First-principles data

When a neutral O vacancy (V_{O}) in ferroelectric lithium tantalate (R3c, rhombohedral) (40 atoms per supercell) is calculated with HSE06@PBE, the computed largest eigenvalue gap in the neighborhood of the Fermi level is 3.941 eV and the computed E_LUMO − E_HOMO is 1.286 eV. Measurements on undoped LiTaO3 (R3c) find a band gap of 4.6 eV.
When neutral antisite Sb on the Ga sublattice (Sb_{Ga}) in CuPt-ordered In0.5Ga0.5Sb (28 atoms per supercell) is calculated with WC, the computed largest eigenvalue gap in the neighborhood of the Fermi level is 0.202 eV and the computed E_LUMO − E_HOMO is 0.202 eV. Measurements on undoped In0.5Ga0.5Sb (alloy, F-43m) find a band gap of 0.43 eV.
When SnTiS2Se2 (P3m1, trigonal) is calculated with PBE0, the computed largest eigenvalue gap in the neighborhood of the Fermi level is 1.603 eV and the computed E_LUMO − E_HOMO is 1.603 eV.
When a neutral Ga vacancy (V_{Ga}) (site 2 of 2) in InGa2N3 (P3m1, trigonal) (24 atoms per supercell) is calculated with PBEsol (remark: doubtful: the moment doesn't fit the electron count, so bands are partly filled on this k-mesh), the computed largest eigenvalue gap in the neighborhood of the Fermi level is 0.227 eV and the computed E_LUMO − E_HOMO is 0.000 eV.
We ran r2SCAN on Cd incorporated on the Al sublattice (Cd_{Al}) (site 2 of 2) in ordered In0.125Ga0.25Al0.625N (P-42m, tetragonal) (1/10 substitution) and found that its computed largest eigenvalue gap in the neighborhood of the Fermi level is 2.272 eV and its computed E_LUMO − E_HOMO is 0.000 eV.
We ran RPBE on a neutral Zr vacancy in ZrTiO4 (I-4m2) (under +1.6% of biaxial strain in the (001) plane, 30-atom cell) and found that its computed largest eigenvalue gap in the neighborhood of the Fermi level is 2.072 eV and its computed E_LUMO − E_HOMO is 0.089 eV. When undoped ZrTiO4 (alloy, Pbcn) is measured, the band gap is 3.65 eV (diffuse reflectance at room temperature).
When neutral antisite I on the Sn sublattice (I_{Sn}) in SnCs2BrI5 (I4mm, tetragonal) (36 atoms per supercell) is calculated with r2SCAN, the computed largest eigenvalue gap in the neighborhood of the Fermi level is 0.786 eV and the computed E_LUMO − E_HOMO is 0.000 eV. Experimentally, SnCs2BrI5 (alloy, Fm-3m) has a band gap of 1.38 eV (film, optical absorption edge).
When O substituting for N (site 1 of 2) in orthorhombic MgSiN2 (Pna21) (1 in 16) is calculated with LDA, the computed largest eigenvalue gap in the neighborhood of the Fermi level is 3.786 eV and the computed E_LUMO − E_HOMO is 0.000 eV. When undoped MgSiN2 (wurtzite-type superstructure, orthorhombic, Pna21) is measured, the band gap is 5.6 eV (powder, X-ray absorption and emission spectroscopy).
We ran PW91 on Sn incorporated on the Ga sublattice (Sn_{Ga}) (site 1 of 5) in AlGa5P6 (P3m1, trigonal) (5% Sn doping) (remark: doubtful) and found that its computed largest eigenvalue gap in the neighborhood of the Fermi level is 0.950 eV.
We ran HSE06 on potassium hexachloropalladate (Fm-3m, cubic) and found that its computed largest eigenvalue gap in the neighborhood of the Fermi level is 3.671 eV and its computed E_LUMO − E_HOMO is 2.280 eV.
When Al incorporated on the Si sublattice (Al_{Si}) (site 1 of 4) in SnSi2C3 (Cm, monoclinic) (1/8 substitution) is calculated with PW91, the computed largest eigenvalue gap in the neighborhood of the Fermi level is 1.006 eV and the computed E_LUMO − E_HOMO is 0.000 eV.
When Sn incorporated on the Si sublattice (Sn_{Si}) in orthorhombic silicon disulfide (1/16 substitution) is calculated with PBE, the computed largest eigenvalue gap in the neighborhood of the Fermi level is 2.413 eV and the computed E_LUMO − E_HOMO is 2.413 eV.
When ordered ZnS0.8Se0.2 (R3m, rhombohedral) is calculated with r2SCAN+D3(BJ), the computed largest eigenvalue gap in the neighborhood of the Fermi level is 2.255 eV and the computed E_LUMO − E_HOMO is 2.255 eV.
When 2H-CuGaO2 (P63/mmc) is calculated with PBEsol, the computed largest eigenvalue gap in the neighborhood of the Fermi level is 0.951 eV and the computed E_LUMO − E_HOMO is 0.951 eV. Experiment gives CuGaO2 (phase not stated) an optical gap of 3.6 eV (direct absorption edge, at F and L points).
When As incorporated on the S sublattice (As_{S}) (next to 1 Hg and 3 Mg) in ordered Mg0.5Hg0.5S (R3m, rhombohedral) (1/14 substitution) is calculated with B3LYP, the computed largest eigenvalue gap in the neighborhood of the Fermi level is 0.963 eV, the computed E_LUMO − E_HOMO is 0.931 eV and the maximum spin magnetic moment on a single atom is 0.218 μ_B.
When Sb incorporated on the S sublattice (Sb_{S}) in cubic zirconium oxysulfide (1/8 substitution) is calculated with SCAN, the computed largest eigenvalue gap in the neighborhood of the Fermi level is 1.542 eV and the computed E_LUMO − E_HOMO is 0.000 eV.